DFT results

Q: What does r2SCAN give for the scandium hafnium nitride Sc<sub>3</sub>Hf<sub>5</sub>N<sub>8</sub> (R-3m)?
A: The cell volume per atom is 11 A^3/atom.

Task: estimate the PBEsol, at the ground state's structure result for Gd<sub>3</sub>Si<sub>6</sub>N<sub>11</sub> (P4bm).
Answer: estimated E<sub>C</sub> − E_5d(Ce³⁺) 0.67 eV

Task: estimate the r2SCAN result for the tantalum silicide Ta<sub>5</sub>Si<sub>4</sub> (P2<sub>1</sub>/c).
Answer: cell volume per atom 16 A^3/atom

Q: What does GW (G0W0 from r2SCAN) give for KErS2 (R-3m) (start: r²SCAN) (remark: 4f levels left out)?
A: The theoretical bandgap energy is 4.2 eV.

Q: What does HSE06+D3 give for Sn<sub>6</sub>Al<sub>2</sub>Hg<sub>3</sub>I<sub>16</sub>Cl<sub>8</sub> (P-1)?
A: The cell volume per atom is 36 A^3/atom.

Q: What does RPBE give for a (0001) slab of titanium tantalum tin carbide Ti<sub>4</sub>Ta<sub>2</sub>Sn<sub>3</sub>C<sub>4</sub> (P6<sub>3</sub>/mmc)?
A: The CO adsorption energy using the revised PBE functional of Hammer, Hansen and Nørskov is 0.00 eV.

Task: estimate the an estimate of Ce³⁺'s light (PBEsol ΔSCF and a learned potential's force constants, scaled to measurement) result for strontium orthoborate (R-3c).
Answer: predicted energy of the 5d–4f luminescence of Ce³⁺ 3.13 eV

Q: What does HSE06 give for Li2CdSnS4 (Pmn21)?
A: The theoretical E<sub>g</sub> (direct) is 3.06 eV and the theoretical E<sub>g</sub>^SOC is 3.04 eV.
Experimentally, Li2CdSnS4 (Pmn21) has a band gap of 3.26 eV (orthorhombic) and a band gap of 3.26 eV (powder, diffuse reflectance).

Q: What does r2SCAN+rVV10 give for the sodium gallium sulfide NaGa<sub>5</sub>S<sub>8</sub> (P-4)?
A: The bulk modulus is 46 GPa.

Task: estimate the r2SCAN+U result for Ba16Cu7ThHfTe7O48 (Amm2).
Answer: bulk modulus 117 GPa

Q: What does LAK give for Be2GaSi2N5 (Cc)?
A: The heat of formation is -1.1 eV atom⁻¹.

Q: What does r2SCAN give for LiMg3AlTe5 (C222)?
A: The mass density is 3.83 g/cm³, the E<sub>hull</sub> (compound itself excluded from the hull) is 8 meV per atom and the atomisation energy per atom is 3.14 eV atom⁻¹.

Q: What does r2SCAN give for Li<sub>i</sub> in Li<sub>3</sub>NaGeO<sub>4</sub> (I4<sub>1</sub>/a)?
A: The binding energy E<sub>b</sub> of one inserted Li atom is -1.02 eV, the ΔV on adding one Li atom is 18.1 Å³, the insertion voltage for a single Li atom is -1.02 V, the net spin moment change of the simulation cell after inserting one lithium atom is 0.00 μB and the potential at which lithium uptake begins is -1.02 V.

Q: What does r2SCAN give for V6TcRh (I4/mmm)?
A: The cell volume per atom is 13 A^3/atom.

Task: estimate the HSEsol result for ordered Cs<sub>1.75</sub>Li<sub>0.25</sub>PtBr<sub>2</sub>Cl<sub>4</sub> (Cm).
Answer: heat of formation -1.3 eV atom⁻¹

Q: What does r2SCAN+rVV10 give for PtCaTeO<sub>6</sub> (P312)?
A: The theoretical bandgap energy is 2.7 eV.

Task: estimate the r2SCAN result for a (210) slab of ordered CsBa<sub>0.5</sub>Ca<sub>0.5</sub>H<sub>3</sub> (Fm-3m).
Answer: surface energy 0.4 J m⁻²

Q: What does r2SCAN give for CaRe8Ru47 (P-6m2)?
A: The cell volume per atom is 14 A^3/atom.

Task: estimate the r2SCAN result for the hafnium arsenide Hf<sub>2</sub>As (Pnnm).
Answer: G-modulus 76 GPa and elastic modulus 193 GPa

Q: What does r2SCAN+rVV10 give for a (01-1) slab of magnesium molybdate (P-1)?
A: The valence band maximum below the vacuum level is 7.2 eV.

Task: estimate the r2SCAN+rVV10 result for the bismuth magnesium aluminum telluride BiMg<sub>3</sub>Al<sub>5</sub>Te<sub>9</sub> (P1).
Answer: E<sub>hull</sub> (compound itself excluded from the hull) 22 meV per atom and atomisation energy per atom 3.36 eV atom⁻¹

Task: estimate the r2SCAN+rVV10 result for intermetallic RbSrBi (P4/nmm).
Answer: formation energy E<sub>f</sub> of the most favorable swap defect between two different elements 1.27 eV

Q: What does HSE06 give for Nb<sub>6</sub>Ba<sub>3</sub>Si<sub>4</sub>O<sub>26</sub> (P-62m)?
A: The theoretical bandgap energy is 3.9 eV.

Task: estimate the r2SCAN result for intermetallic La<sub>2</sub>PdGa (Pmmn).
Answer: G-modulus 20 GPa and elastic modulus 54 GPa

Q: What does r2SCAN give for the platinum zinc aluminum silicide Pt<sub>2</sub>ZnAl<sub>2</sub>Si (P-4m2)?
A: The cell volume per atom is 17 A^3/atom.

Task: estimate the r2SCAN result for the lutetium hafnium tantalum oxide Lu<sub>2</sub>Hf<sub>3</sub>Ta<sub>2</sub>O<sub>14</sub> (C2/m).
Answer: cell volume per atom 13 A^3/atom

Q: What does r2SCAN give for calcium hexaboride (Pm-3m)?
A: The bulk modulus is 155 GPa.
In experiments on it, the bulk modulus is 170 GPa (powder, synchrotron XRD in a diamond anvil cell at room temperature).

Task: estimate the r2SCAN result for ThCu2Zn2 (I4/mmm).
Answer: heat of formation -0.2 eV atom⁻¹

Q: What does r2SCAN+rVV10 give for SnAuCa<sub>4</sub>K<sub>2</sub>Sb<sub>2</sub> (I4/mmm)?
A: The heat of formation is -0.9 eV atom⁻¹.

Task: estimate the r2SCAN+rVV10 result for Cs2Li2Ba2MgF10 (I4/mmm).
Answer: mass density 4.92 g/cm³, E<sub>hull</sub> (compound itself excluded from the hull) 44 meV per atom and atomisation energy per atom 4.79 eV atom⁻¹

Task: estimate the r2SCAN result for U<sub>3</sub>GeSi<sub>4</sub> (Amm2).
Answer: cell volume per atom 20 A^3/atom

Q: What does r2SCAN give for a (100) slab of calcium lanthanum germanide Ca<sub>7</sub>La<sub>4</sub>Ge<sub>6</sub> (C2/m)?
A: The surface energy is 0.6 J m⁻².